L12 LuAl3: calculated and measured properties

Band gap: calculated: PBE+D3(BJ) 0.00 eV; PBE+D4 0.00 eV; rSCAN 0.00 eV; MS2 0.00 eV; WC 0.00 eV; rev-vdW-DF2 0.00 eV; PBE 0.00 eV; r2SCAN+rVV10 0.00 eV; PW91 0.00 eV; LDA 0.00 eV; r²SCAN 0.00 eV; revPBE 0.00 eV; PBEsol 0.00 eV; optB88-vdW 0.00 eV | experiment: 0 eV (a metal, no gap)
Lattice constant a: calculated: PBE 4.192 Å; PBEsol 4.146 Å | experiment: 4.19 Å; 4.186 Å